Simulation summary

[r2SCAN] lanarkite (Pb₂SO₅): volume per atom = 15.4 Å³/atom; vs experimental value: volume = 15.61 Å³/atom (diffraction)
[PBEsol] rhombohedral Si₄CGe₃ (R3m, #160), cobalt on the silicon site (next to 1 C), 1/16 substitution: ΔE_sub = 0.93 eV
[r2SCAN+D4] rhombohedral BiSbTe₃ (R3m, #160), ultrathin sheet, 1L: theoretical min. direct gap = 1.187 eV
[LDA] 2H-WTe2 (P63/mmc), sheet, 1 layer: theoretical min. direct gap = 1.069 eV
[LAK] PdRuSi (P-62m) (remark: doubtful: it includes the strain energy of another functional's geometry): formation energy = -0.36 eV/atom
[PET-OMat-S (machine-learned potential)] cubic Ca₃AsBr₃ (Pm3̄m, #221): isotropic shear modulus μ (Hill approximation) = 23.45 GPa, Hill Young's modulus EH = 57.37 GPa, elastic stiffness c11 = 80.08 GPa, elastic stiffness c12 = 11.79 GPa, elastic stiffness c44 = 18.16 GPa, ν_VRH = 0.223
[HSE06] monoclinic Al₃V₃C₄O₄ (Pm, #6), neutral oxygen-site vacancy (next to 3 V), simulation box of 28 atoms: net spin magnetisation per cell = 5.992 μ_B, largest local spin magnetic moment μ_spin = 1.360 μ_B
[LDA] PTaC2 (P3m1), sheet, 2 layers: density of states N(E) averaged over approximately EF ± 0.2 eV = 0.265 states/eV per atom